Calculated properties

compound  space group  system  theory  remark  result  measured
RbYSiO4  P212121  temperature: 300  Boltzmann equation in PET-MAD, on a structure that the potential relaxed and DFT didn't  -  average lattice thermal conductivity at 300 K from the Boltzmann transport equation with a machine-learned potential 1.57 W m⁻¹ K⁻¹; largest principal value of the lattice thermal conductivity tensor at 300 K (machine learning interatomic potential, phonon BTE) 1.81 W m⁻¹ K⁻¹; smallest eigenvalue of κ_lat (ML potential, phonon BTE, T = 300 K) 1.26 W m⁻¹ K⁻¹; max/min LTC anisotropy at 300 K (MLIP-BTE) 1.44; isotopically pure mean κ_L at 300 K (MLIP, BTE) 1.57 W m⁻¹ K⁻¹; MLIP-predicted mean relative line width of the phonon modes at 300 K from the Peierls-Boltzmann equation 2.90 %  -
BaThV2O6  P2_1/m  temperature: 300  Boltzmann equation in PET-OMat, on a structure that the potential relaxed and DFT didn't  -  average lattice thermal conductivity at 300 K from the Boltzmann transport equation with a machine-learned potential 3.29 W m⁻¹ K⁻¹; largest principal value of the lattice thermal conductivity tensor at 300 K (machine learning interatomic potential, phonon BTE) 4.10 W m⁻¹ K⁻¹; smallest eigenvalue of κ_lat (ML potential, phonon BTE, T = 300 K) 2.42 W m⁻¹ K⁻¹; max/min LTC anisotropy at 300 K (MLIP-BTE) 1.69; isotopically pure mean κ_L at 300 K (MLIP, BTE) 3.29 W m⁻¹ K⁻¹; MLIP-predicted mean relative line width of the phonon modes at 300 K from the Peierls-Boltzmann equation 2.59 %  -
GeOsS  P2_1/c  temperature: 300, grain: 20  Boltzmann equation in PET-MAD, on a structure that the potential relaxed and DFT didn't  -  average lattice thermal conductivity at 300 K from the Boltzmann transport equation with a machine-learned potential 18.21 W m⁻¹ K⁻¹; largest principal value of the lattice thermal conductivity tensor at 300 K (machine learning interatomic potential, phonon BTE) 23.98 W m⁻¹ K⁻¹; smallest eigenvalue of κ_lat (ML potential, phonon BTE, T = 300 K) 10.59 W m⁻¹ K⁻¹; max/min LTC anisotropy at 300 K (MLIP-BTE) 2.26; isotopically pure mean κ_L at 300 K (MLIP, BTE) 18.80 W m⁻¹ K⁻¹; MLIP-predicted mean relative line width of the phonon modes at 300 K from the Peierls-Boltzmann equation 0.54 %  -
calcite-type iron(III) borate  -  temperature: 300  Boltzmann equation in PET-OMat, on a structure that the potential relaxed and DFT didn't  without scattering by spins  average lattice thermal conductivity at 300 K from the Boltzmann transport equation with a machine-learned potential 16.15 W m⁻¹ K⁻¹; largest principal value of the lattice thermal conductivity tensor at 300 K (machine learning interatomic potential, phonon BTE) 16.67 W m⁻¹ K⁻¹; smallest eigenvalue of κ_lat (ML potential, phonon BTE, T = 300 K) 15.89 W m⁻¹ K⁻¹; max/min LTC anisotropy at 300 K (MLIP-BTE) 1.05; isotopically pure mean κ_L at 300 K (MLIP, BTE) 16.36 W m⁻¹ K⁻¹; κ_L along a at 300 K (MLIP, BTE) 15.89 W m⁻¹ K⁻¹  -
cupric tungstate  P-1  temperature: 300  Boltzmann equation in PET-OMat, on a structure that the potential relaxed and DFT didn't  -  average lattice thermal conductivity at 300 K from the Boltzmann transport equation with a machine-learned potential 6.56 W m⁻¹ K⁻¹; largest principal value of the lattice thermal conductivity tensor at 300 K (machine learning interatomic potential, phonon BTE) 9.99 W m⁻¹ K⁻¹; smallest eigenvalue of κ_lat (ML potential, phonon BTE, T = 300 K) 2.70 W m⁻¹ K⁻¹; max/min LTC anisotropy at 300 K (MLIP-BTE) 3.69; isotopically pure mean κ_L at 300 K (MLIP, BTE) 6.60 W m⁻¹ K⁻¹; MLIP-predicted mean relative line width of the phonon modes at 300 K from the Peierls-Boltzmann equation 1.62 %  -
GaAlF6  R-3  temperature: 300  Boltzmann equation in PET-MAD, on a structure that the potential relaxed and DFT didn't  -  average lattice thermal conductivity at 300 K from the Boltzmann transport equation with a machine-learned potential 11.60 W m⁻¹ K⁻¹; largest principal value of the lattice thermal conductivity tensor at 300 K (machine learning interatomic potential, phonon BTE) 14.15 W m⁻¹ K⁻¹; smallest eigenvalue of κ_lat (ML potential, phonon BTE, T = 300 K) 10.32 W m⁻¹ K⁻¹; max/min LTC anisotropy at 300 K (MLIP-BTE) 1.37; isotopically pure mean κ_L at 300 K (MLIP, BTE) 11.62 W m⁻¹ K⁻¹; MLIP-predicted mean relative line width of the phonon modes at 300 K from the Peierls-Boltzmann equation 1.54 %  -
Cu3O4  P4/m  temperature: 300  Boltzmann equation in PET-MAD, on a structure that the potential relaxed and DFT didn't  -  average lattice thermal conductivity at 300 K from the Boltzmann transport equation with a machine-learned potential 55.63 W m⁻¹ K⁻¹; largest principal value of the lattice thermal conductivity tensor at 300 K (machine learning interatomic potential, phonon BTE) 116.11 W m⁻¹ K⁻¹; smallest eigenvalue of κ_lat (ML potential, phonon BTE, T = 300 K) 25.39 W m⁻¹ K⁻¹; max/min LTC anisotropy at 300 K (MLIP-BTE) 4.57; isotopically pure mean κ_L at 300 K (MLIP, BTE) 58.86 W m⁻¹ K⁻¹; MLIP-predicted mean relative line width of the phonon modes at 300 K from the Peierls-Boltzmann equation 0.58 %  -
BaSr2Ta2Si2N8  Pca2_1  temperature: 300  Boltzmann equation in PET-MAD, on a structure that the potential relaxed and DFT didn't  -  average lattice thermal conductivity at 300 K from the Boltzmann transport equation with a machine-learned potential 1.11 W m⁻¹ K⁻¹; largest principal value of the lattice thermal conductivity tensor at 300 K (machine learning interatomic potential, phonon BTE) 1.32 W m⁻¹ K⁻¹; smallest eigenvalue of κ_lat (ML potential, phonon BTE, T = 300 K) 1.00 W m⁻¹ K⁻¹; max/min LTC anisotropy at 300 K (MLIP-BTE) 1.32; isotopically pure mean κ_L at 300 K (MLIP, BTE) 1.11 W m⁻¹ K⁻¹; MLIP-predicted mean relative line width of the phonon modes at 300 K from the Peierls-Boltzmann equation 3.22 %  -
GaSiTe  R-3m  temperature: 300  Boltzmann equation in PET-MAD, on a structure that the potential relaxed and DFT didn't  -  average lattice thermal conductivity at 300 K from the Boltzmann transport equation with a machine-learned potential 28.71 W m⁻¹ K⁻¹; largest principal value of the lattice thermal conductivity tensor at 300 K (machine learning interatomic potential, phonon BTE) 41.48 W m⁻¹ K⁻¹; smallest eigenvalue of κ_lat (ML potential, phonon BTE, T = 300 K) 3.17 W m⁻¹ K⁻¹; max/min LTC anisotropy at 300 K (MLIP-BTE) 13.09; isotopically pure mean κ_L at 300 K (MLIP, BTE) 33.09 W m⁻¹ K⁻¹; MLIP-predicted mean relative line width of the phonon modes at 300 K from the Peierls-Boltzmann equation 0.47 %  -
Y2Si3O3N4  P-42_1m  temperature: 300  Boltzmann equation in PET-MAD, on a structure that the potential relaxed and DFT didn't  -  average lattice thermal conductivity at 300 K from the Boltzmann transport equation with a machine-learned potential 3.79 W m⁻¹ K⁻¹; largest principal value of the lattice thermal conductivity tensor at 300 K (machine learning interatomic potential, phonon BTE) 4.15 W m⁻¹ K⁻¹; smallest eigenvalue of κ_lat (ML potential, phonon BTE, T = 300 K) 3.06 W m⁻¹ K⁻¹; max/min LTC anisotropy at 300 K (MLIP-BTE) 1.36; isotopically pure mean κ_L at 300 K (MLIP, BTE) 3.80 W m⁻¹ K⁻¹; MLIP-predicted mean relative line width of the phonon modes at 300 K from the Peierls-Boltzmann equation 2.59 %  -
GdYCu2O4  P-3m1  temperature: 300  Boltzmann equation in PET-OMat, on a structure that the potential relaxed and DFT didn't  -  average lattice thermal conductivity at 300 K from the Boltzmann transport equation with a machine-learned potential 14.72 W m⁻¹ K⁻¹; largest principal value of the lattice thermal conductivity tensor at 300 K (machine learning interatomic potential, phonon BTE) 17.54 W m⁻¹ K⁻¹; smallest eigenvalue of κ_lat (ML potential, phonon BTE, T = 300 K) 13.31 W m⁻¹ K⁻¹; max/min LTC anisotropy at 300 K (MLIP-BTE) 1.32; isotopically pure mean κ_L at 300 K (MLIP, BTE) 14.90 W m⁻¹ K⁻¹; MLIP-predicted mean relative line width of the phonon modes at 300 K from the Peierls-Boltzmann equation 2.66 %  -
Al3MoO6  R3  temperature: 300, grain: 20  Boltzmann equation in PET-OMat, on a structure that the potential relaxed and DFT didn't  -  average lattice thermal conductivity at 300 K from the Boltzmann transport equation with a machine-learned potential 11.85 W m⁻¹ K⁻¹; largest principal value of the lattice thermal conductivity tensor at 300 K (machine learning interatomic potential, phonon BTE) 12.11 W m⁻¹ K⁻¹; smallest eigenvalue of κ_lat (ML potential, phonon BTE, T = 300 K) 11.34 W m⁻¹ K⁻¹; max/min LTC anisotropy at 300 K (MLIP-BTE) 1.07; isotopically pure mean κ_L at 300 K (MLIP, BTE) 12.06 W m⁻¹ K⁻¹; MLIP-predicted mean relative line width of the phonon modes at 300 K from the Peierls-Boltzmann equation 1.32 %  -
Ni3B2O6  Pnnm  temperature: 300  Boltzmann equation in PET-OMat, on a structure that the potential relaxed and DFT didn't  -  average lattice thermal conductivity at 300 K from the Boltzmann transport equation with a machine-learned potential 9.47 W m⁻¹ K⁻¹; largest principal value of the lattice thermal conductivity tensor at 300 K (machine learning interatomic potential, phonon BTE) 10.12 W m⁻¹ K⁻¹; smallest eigenvalue of κ_lat (ML potential, phonon BTE, T = 300 K) 9.14 W m⁻¹ K⁻¹; max/min LTC anisotropy at 300 K (MLIP-BTE) 1.11; isotopically pure mean κ_L at 300 K (MLIP, BTE) 9.70 W m⁻¹ K⁻¹; MLIP-predicted mean relative line width of the phonon modes at 300 K from the Peierls-Boltzmann equation 1.47 %  -
IrPTe  Pca21  temperature: 300  Boltzmann equation in PET-MAD, on a structure that the potential relaxed and DFT didn't  -  average lattice thermal conductivity at 300 K from the Boltzmann transport equation with a machine-learned potential 32.56 W m⁻¹ K⁻¹; largest principal value of the lattice thermal conductivity tensor at 300 K (machine learning interatomic potential, phonon BTE) 35.94 W m⁻¹ K⁻¹; smallest eigenvalue of κ_lat (ML potential, phonon BTE, T = 300 K) 28.87 W m⁻¹ K⁻¹; max/min LTC anisotropy at 300 K (MLIP-BTE) 1.24; isotopically pure mean κ_L at 300 K (MLIP, BTE) 35.57 W m⁻¹ K⁻¹; MLIP-predicted mean relative line width of the phonon modes at 300 K from the Peierls-Boltzmann equation 0.21 %  -
NbSbO5  Cc  temperature: 300  Boltzmann equation in PET-MAD, on a structure that the potential relaxed and DFT didn't  -  average lattice thermal conductivity at 300 K from the Boltzmann transport equation with a machine-learned potential 12.31 W m⁻¹ K⁻¹; largest principal value of the lattice thermal conductivity tensor at 300 K (machine learning interatomic potential, phonon BTE) 15.69 W m⁻¹ K⁻¹; smallest eigenvalue of κ_lat (ML potential, phonon BTE, T = 300 K) 8.50 W m⁻¹ K⁻¹; max/min LTC anisotropy at 300 K (MLIP-BTE) 1.85; isotopically pure mean κ_L at 300 K (MLIP, BTE) 12.33 W m⁻¹ K⁻¹; MLIP-predicted mean relative line width of the phonon modes at 300 K from the Peierls-Boltzmann equation 1.40 %  -
Tl2Ba2Mg11Sb2F34  P-1  temperature: 300  Boltzmann equation in PET-MAD, on a structure that the potential relaxed and DFT didn't  -  average lattice thermal conductivity at 300 K from the Boltzmann transport equation with a machine-learned potential 1.22 W m⁻¹ K⁻¹; largest principal value of the lattice thermal conductivity tensor at 300 K (machine learning interatomic potential, phonon BTE) 1.38 W m⁻¹ K⁻¹; smallest eigenvalue of κ_lat (ML potential, phonon BTE, T = 300 K) 1.07 W m⁻¹ K⁻¹; max/min LTC anisotropy at 300 K (MLIP-BTE) 1.29; isotopically pure mean κ_L at 300 K (MLIP, BTE) 1.22 W m⁻¹ K⁻¹; MLIP-predicted mean relative line width of the phonon modes at 300 K from the Peierls-Boltzmann equation 3.74 %  -
ZrWRe2N6  Ama2  temperature: 300  Boltzmann equation in PET-MAD, on a structure that the potential relaxed and DFT didn't  -  average lattice thermal conductivity at 300 K from the Boltzmann transport equation with a machine-learned potential 35.54 W m⁻¹ K⁻¹; largest principal value of the lattice thermal conductivity tensor at 300 K (machine learning interatomic potential, phonon BTE) 46.00 W m⁻¹ K⁻¹; smallest eigenvalue of κ_lat (ML potential, phonon BTE, T = 300 K) 17.28 W m⁻¹ K⁻¹; max/min LTC anisotropy at 300 K (MLIP-BTE) 2.66; isotopically pure mean κ_L at 300 K (MLIP, BTE) 37.49 W m⁻¹ K⁻¹; MLIP-predicted mean relative line width of the phonon modes at 300 K from the Peierls-Boltzmann equation 0.31 %  -
AgBaCuSnS4  P3_1  temperature: 300  Boltzmann equation in PET-MAD, on a structure that the potential relaxed and DFT didn't  -  average lattice thermal conductivity at 300 K from the Boltzmann transport equation with a machine-learned potential 0.78 W m⁻¹ K⁻¹; largest principal value of the lattice thermal conductivity tensor at 300 K (machine learning interatomic potential, phonon BTE) 0.81 W m⁻¹ K⁻¹; smallest eigenvalue of κ_lat (ML potential, phonon BTE, T = 300 K) 0.77 W m⁻¹ K⁻¹; max/min LTC anisotropy at 300 K (MLIP-BTE) 1.05; isotopically pure mean κ_L at 300 K (MLIP, BTE) 0.78 W m⁻¹ K⁻¹; MLIP-predicted mean relative line width of the phonon modes at 300 K from the Peierls-Boltzmann equation 5.88 %  -
ScAl2V8B11O33  P321  temperature: 300  Boltzmann equation in PET-OMat, on a structure that the potential relaxed and DFT didn't  -  average lattice thermal conductivity at 300 K from the Boltzmann transport equation with a machine-learned potential 13.27 W m⁻¹ K⁻¹; isotopically pure mean κ_L at 300 K (MLIP, BTE) 13.40 W m⁻¹ K⁻¹; MLIP-predicted mean relative line width of the phonon modes at 300 K from the Peierls-Boltzmann equation 0.82 %; coherence (tunnelling) conductivity normalised to total κ_L at 300 K (BTE, MLIP force constants) 7.05 %; four-phonon scattering fraction for heat-carrying phonons at 300 K (BTE, MLIP) 3.4 %; phonon mean free path at which the normalized cumulative κ_L reaches 0.5 (BTE with an MLFF, T = 300 K) 37.5 nm  -
Mg3Cd3Sb4  Pa-3  temperature: 300  Boltzmann equation in PET-MAD, on a structure that the potential relaxed and DFT didn't  -  average lattice thermal conductivity at 300 K from the Boltzmann transport equation with a machine-learned potential 0.55 W m⁻¹ K⁻¹; largest principal value of the lattice thermal conductivity tensor at 300 K (machine learning interatomic potential, phonon BTE) 0.55 W m⁻¹ K⁻¹; smallest eigenvalue of κ_lat (ML potential, phonon BTE, T = 300 K) 0.55 W m⁻¹ K⁻¹; max/min LTC anisotropy at 300 K (MLIP-BTE) 1.00; isotopically pure mean κ_L at 300 K (MLIP, BTE) 0.55 W m⁻¹ K⁻¹; MLIP-predicted mean relative line width of the phonon modes at 300 K from the Peierls-Boltzmann equation 6.68 %  -
ordered Mg0.5Zn0.5Se  I-42d  temperature: 300  Boltzmann equation in PET-MAD, on a structure that the potential relaxed and DFT didn't  -  average lattice thermal conductivity at 300 K from the Boltzmann transport equation with a machine-learned potential 15.51 W m⁻¹ K⁻¹; largest principal value of the lattice thermal conductivity tensor at 300 K (machine learning interatomic potential, phonon BTE) 15.63 W m⁻¹ K⁻¹; smallest eigenvalue of κ_lat (ML potential, phonon BTE, T = 300 K) 15.26 W m⁻¹ K⁻¹; max/min LTC anisotropy at 300 K (MLIP-BTE) 1.02; isotopically pure mean κ_L at 300 K (MLIP, BTE) 16.31 W m⁻¹ K⁻¹; MLIP-predicted mean relative line width of the phonon modes at 300 K from the Peierls-Boltzmann equation 0.77 %  -
AgCuB2Se4  P222_1  temperature: 300  Boltzmann equation in PET-MAD, on a structure that the potential relaxed and DFT didn't  -  average lattice thermal conductivity at 300 K from the Boltzmann transport equation with a machine-learned potential 1.54 W m⁻¹ K⁻¹; largest principal value of the lattice thermal conductivity tensor at 300 K (machine learning interatomic potential, phonon BTE) 1.61 W m⁻¹ K⁻¹; smallest eigenvalue of κ_lat (ML potential, phonon BTE, T = 300 K) 1.47 W m⁻¹ K⁻¹; max/min LTC anisotropy at 300 K (MLIP-BTE) 1.10; isotopically pure mean κ_L at 300 K (MLIP, BTE) 1.61 W m⁻¹ K⁻¹; MLIP-predicted mean relative line width of the phonon modes at 300 K from the Peierls-Boltzmann equation 3.09 %  -
LiMgCuSn  F-43m  temperature: 300  Boltzmann equation in PET-MAD, on a structure that the potential relaxed and DFT didn't  -  average lattice thermal conductivity at 300 K from the Boltzmann transport equation with a machine-learned potential 3.45 W m⁻¹ K⁻¹; largest principal value of the lattice thermal conductivity tensor at 300 K (machine learning interatomic potential, phonon BTE) 3.45 W m⁻¹ K⁻¹; smallest eigenvalue of κ_lat (ML potential, phonon BTE, T = 300 K) 3.45 W m⁻¹ K⁻¹; max/min LTC anisotropy at 300 K (MLIP-BTE) 1.00; isotopically pure mean κ_L at 300 K (MLIP, BTE) 3.50 W m⁻¹ K⁻¹; MLIP-predicted mean relative line width of the phonon modes at 300 K from the Peierls-Boltzmann equation 3.15 %  -
CdInSbTe  R3m  temperature: 300  Boltzmann equation in PET-MAD, on a structure that the potential relaxed and DFT didn't  -  average lattice thermal conductivity at 300 K from the Boltzmann transport equation with a machine-learned potential 5.98 W m⁻¹ K⁻¹; largest principal value of the lattice thermal conductivity tensor at 300 K (machine learning interatomic potential, phonon BTE) 6.08 W m⁻¹ K⁻¹; smallest eigenvalue of κ_lat (ML potential, phonon BTE, T = 300 K) 5.78 W m⁻¹ K⁻¹; max/min LTC anisotropy at 300 K (MLIP-BTE) 1.05; isotopically pure mean κ_L at 300 K (MLIP, BTE) 6.04 W m⁻¹ K⁻¹; MLIP-predicted mean relative line width of the phonon modes at 300 K from the Peierls-Boltzmann equation 1.57 %  -
MgTiTeO6  P312  temperature: 300  Boltzmann equation in PET-MAD, on a structure that the potential relaxed and DFT didn't  -  average lattice thermal conductivity at 300 K from the Boltzmann transport equation with a machine-learned potential 6.98 W m⁻¹ K⁻¹; largest principal value of the lattice thermal conductivity tensor at 300 K (machine learning interatomic potential, phonon BTE) 8.07 W m⁻¹ K⁻¹; smallest eigenvalue of κ_lat (ML potential, phonon BTE, T = 300 K) 4.80 W m⁻¹ K⁻¹; max/min LTC anisotropy at 300 K (MLIP-BTE) 1.68; isotopically pure mean κ_L at 300 K (MLIP, BTE) 7.10 W m⁻¹ K⁻¹; MLIP-predicted mean relative line width of the phonon modes at 300 K from the Peierls-Boltzmann equation 2.08 %  -
Cs2Zn3Te4  Ibam  temperature: 300  Boltzmann equation in PET-MAD, on a structure that the potential relaxed and DFT didn't  -  average lattice thermal conductivity at 300 K from the Boltzmann transport equation with a machine-learned potential 0.69 W m⁻¹ K⁻¹; largest principal value of the lattice thermal conductivity tensor at 300 K (machine learning interatomic potential, phonon BTE) 0.82 W m⁻¹ K⁻¹; smallest eigenvalue of κ_lat (ML potential, phonon BTE, T = 300 K) 0.49 W m⁻¹ K⁻¹; max/min LTC anisotropy at 300 K (MLIP-BTE) 1.69; isotopically pure mean κ_L at 300 K (MLIP, BTE) 0.70 W m⁻¹ K⁻¹; MLIP-predicted mean relative line width of the phonon modes at 300 K from the Peierls-Boltzmann equation 3.12 %  -
GdGeRuO6  P312  temperature: 300  Boltzmann equation in PET-OMat, on a structure that the potential relaxed and DFT didn't  -  average lattice thermal conductivity at 300 K from the Boltzmann transport equation with a machine-learned potential 5.95 W m⁻¹ K⁻¹; largest principal value of the lattice thermal conductivity tensor at 300 K (machine learning interatomic potential, phonon BTE) 6.23 W m⁻¹ K⁻¹; smallest eigenvalue of κ_lat (ML potential, phonon BTE, T = 300 K) 5.38 W m⁻¹ K⁻¹; max/min LTC anisotropy at 300 K (MLIP-BTE) 1.16; isotopically pure mean κ_L at 300 K (MLIP, BTE) 6.03 W m⁻¹ K⁻¹; MLIP-predicted mean relative line width of the phonon modes at 300 K from the Peierls-Boltzmann equation 1.69 %  -
Ca2MgC3O9  Cc  temperature: 300  Boltzmann equation in PET-MAD, on a structure that the potential relaxed and DFT didn't  -  average lattice thermal conductivity at 300 K from the Boltzmann transport equation with a machine-learned potential 1.21 W m⁻¹ K⁻¹; largest principal value of the lattice thermal conductivity tensor at 300 K (machine learning interatomic potential, phonon BTE) 1.47 W m⁻¹ K⁻¹; smallest eigenvalue of κ_lat (ML potential, phonon BTE, T = 300 K) 1.09 W m⁻¹ K⁻¹; max/min LTC anisotropy at 300 K (MLIP-BTE) 1.35; isotopically pure mean κ_L at 300 K (MLIP, BTE) 1.22 W m⁻¹ K⁻¹; MLIP-predicted mean relative line width of the phonon modes at 300 K from the Peierls-Boltzmann equation 6.10 %  -
Ba3MoN4  Pbca  temperature: 300  Boltzmann equation in PET-MAD, on a structure that the potential relaxed and DFT didn't  -  average lattice thermal conductivity at 300 K from the Boltzmann transport equation with a machine-learned potential 1.08 W m⁻¹ K⁻¹; largest principal value of the lattice thermal conductivity tensor at 300 K (machine learning interatomic potential, phonon BTE) 1.34 W m⁻¹ K⁻¹; smallest eigenvalue of κ_lat (ML potential, phonon BTE, T = 300 K) 0.76 W m⁻¹ K⁻¹; max/min LTC anisotropy at 300 K (MLIP-BTE) 1.77; isotopically pure mean κ_L at 300 K (MLIP, BTE) 1.08 W m⁻¹ K⁻¹; MLIP-predicted mean relative line width of the phonon modes at 300 K from the Peierls-Boltzmann equation 2.65 %  -
hafnium(IV) silicate  I4_1/amd  temperature: 300  Boltzmann equation in PET-MAD, on a structure that the potential relaxed and DFT didn't  -  average lattice thermal conductivity at 300 K from the Boltzmann transport equation with a machine-learned potential 21.50 W m⁻¹ K⁻¹; largest principal value of the lattice thermal conductivity tensor at 300 K (machine learning interatomic potential, phonon BTE) 26.95 W m⁻¹ K⁻¹; smallest eigenvalue of κ_lat (ML potential, phonon BTE, T = 300 K) 18.78 W m⁻¹ K⁻¹; max/min LTC anisotropy at 300 K (MLIP-BTE) 1.43; isotopically pure mean κ_L at 300 K (MLIP, BTE) 21.67 W m⁻¹ K⁻¹; MLIP-predicted mean relative line width of the phonon modes at 300 K from the Peierls-Boltzmann equation 0.95 %  thermal conductivity = 11 W/(m K) (polycrystal, 295 K)
ZnBe2Te3  P3m1  temperature: 300  Boltzmann equation in PET-MAD, on a structure that the potential relaxed and DFT didn't  -  average lattice thermal conductivity at 300 K from the Boltzmann transport equation with a machine-learned potential 24.38 W m⁻¹ K⁻¹; largest principal value of the lattice thermal conductivity tensor at 300 K (machine learning interatomic potential, phonon BTE) 26.78 W m⁻¹ K⁻¹; smallest eigenvalue of κ_lat (ML potential, phonon BTE, T = 300 K) 19.58 W m⁻¹ K⁻¹; max/min LTC anisotropy at 300 K (MLIP-BTE) 1.37; isotopically pure mean κ_L at 300 K (MLIP, BTE) 27.30 W m⁻¹ K⁻¹; MLIP-predicted mean relative line width of the phonon modes at 300 K from the Peierls-Boltzmann equation 0.62 %  -
yttrium(III) oxide  Ia-3  temperature: 300  Boltzmann equation in PET-MAD, on a structure that the potential relaxed and DFT didn't  -  average lattice thermal conductivity at 300 K from the Boltzmann transport equation with a machine-learned potential 12.29 W m⁻¹ K⁻¹; largest principal value of the lattice thermal conductivity tensor at 300 K (machine learning interatomic potential, phonon BTE) 12.29 W m⁻¹ K⁻¹; smallest eigenvalue of κ_lat (ML potential, phonon BTE, T = 300 K) 12.29 W m⁻¹ K⁻¹; max/min LTC anisotropy at 300 K (MLIP-BTE) 1.00; isotopically pure mean κ_L at 300 K (MLIP, BTE) 12.29 W m⁻¹ K⁻¹; MLIP-predicted mean relative line width of the phonon modes at 300 K from the Peierls-Boltzmann equation 1.36 %  thermal conductivity = 12.8 W/(m K) (295 K)